GaTl$_{2}$LiF$_{6}$ [P-3m1, trigonal] by r2SCAN meta-GGA => volume per atom 15.1 Å3/atom
ordered Al$_{0.375}$Ga$_{0.625}$P$_{0.25}$Sb$_{0.75}$ [Pm, monoclinic] by GGA-PBEsol => volume per atom 26.6 Å3/atom
W$_{4}$VNb$_{5}$ [P4/mmm, tetragonal] by r²SCAN+rVV10 => volume per atom 16.5 Å3/atom
Pt$_{3}$Ni$_{3}$Pd$_{2}$Fe$_{2}$ [P1, triclinic] by GGA-PBEsol => volume per atom 13.0 Å3/atom
Zn$_{3}$PtSc$_{3}$Si$_{2}$ [P-62m, hexagonal] by MACE-MPA-0 (machine-learned potential) => volume per atom 17.0 Å3/atom
PtSn$_{2}$Se$_{2}$S$_{4}$ [Cm, monoclinic] by HSE06+D3 => volume per atom 23.1 Å3/atom
NbRhAu [I4mm] by r²SCAN+SOC => volume per atom 16.3 Å3/atom
Y$_{2}$Ba$_{2}$Te$_{3}$SeH$_{2}$ [Fmmm, orthorhombic] by GGA-PBEsol => volume per atom 29.0 Å3/atom
Fe7InC2 [Fm-3m] by SevenNet-l3i5 (machine-learned potential) => volume per atom 11.1 Å3/atom
Ni$_{4}$Pd$_{4}$Rh [I4/mmm, tetragonal] by r²SCAN+rVV10 => volume per atom 12.9 Å3/atom
Li2S [Pnma] by HSE06 hybrid DFT => volume per atom 14.2 Å3/atom; vs measured: Li2S (Fm-3m): volume = 15.62 Å³/atom (diffraction)
ordered LaRuSn$_{0.5}$Si$_{0.5}$ [P4mm, tetragonal] by r2SCAN meta-GGA => volume per atom 23.3 Å3/atom
In$_{3}$Y$_{3}$Se$_{2}$S$_{4}$ [P1, triclinic] by GGA-PBEsol => volume per atom 25.6 Å3/atom
ZnTe [P42/mnm] by HSE06 hybrid DFT => volume per atom 30.6 Å3/atom; vs measured: ZnTe (F-43m): volume = 28.08 Å³/atom (diffraction)
GaMg$_{5}$Pt$_{4}$ [C2/m, monoclinic] by PET-OMat-S (machine-learned potential) => volume per atom 18.4 Å3/atom
Sc$_{7}$Ge$_{2}$Te$_{2}$ [Imm2, orthorhombic] by PET-OMat-S (machine-learned potential) => volume per atom 22.6 Å3/atom
Pd2AlS3 [Cm] by r2SCAN meta-GGA => volume per atom 19.2 Å3/atom
ordered Ge$_{0.5}$Sn$_{0.5}$Se$_{0.75}$Te$_{0.25}$ [Amm2, orthorhombic] by r²SCAN+rVV10 => volume per atom 26.0 Å3/atom
MnCoFe6Ni16 [Cmmm] by GGA-PBEsol => volume per atom 10.7 Å3/atom
ordered LiBSe$_{1.5}$S$_{0.5}$ [C2, monoclinic] by GGA-PBEsol => volume per atom 16.6 Å3/atom
ordered AlAs$_{0.5}$Sb$_{0.5}$ [R-3m, rhombohedral] by r2SCAN meta-GGA => volume per atom 20.8 Å3/atom
AgRbO$_{2}$ [Cmcm, orthorhombic] by r2SCAN meta-GGA => volume per atom 21.1 Å3/atom
Au$_{3}$Rh$_{2}$Y$_{3}$ [P-62m, hexagonal] by GGA-PBEsol => volume per atom 20.1 Å3/atom
Zn$_{2}$MgSe$_{2}$Te [Cm, monoclinic] by MACE-MPA-0 (machine-learned potential) => volume per atom 26.8 Å3/atom
ZrCl$_{2}$I$_{2}$ [C2/c, monoclinic] by HSE06+D3 => volume per atom 37.1 Å3/atom
LuY$_{3}$LaP$_{5}$ [Cm, monoclinic] by GGA-PBEsol => volume per atom 22.6 Å3/atom
MoW$_{2}$ [I4/mmm, tetragonal] by PET-OMAD-S (machine-learned potential) => volume per atom 15.6 Å3/atom
Na$_{2}$KP [Pmmn, orthorhombic] by PBEsol+D3(BJ)-ATM (remark: doubtful: it relaxed to a cell whose proportions differ from the given one's by over 8%) => volume per atom 25.2 Å3/atom
W$_{3}$Mo$_{3}$TaNb$_{2}$ [Cm, monoclinic] by GGA-PBEsol => volume per atom 16.1 Å3/atom
In$_{2}$Pd [Fddd, orthorhombic] by GGA-PBEsol => volume per atom 20.0 Å3/atom
Au3CuSn3 [R-3] by PET-OMat-S (machine-learned potential) => volume per atom 23.0 Å3/atom
SnAu$_{2}$Ba$_{2}$ [Immm, orthorhombic] by DFT-LDA => volume per atom 28.3 Å3/atom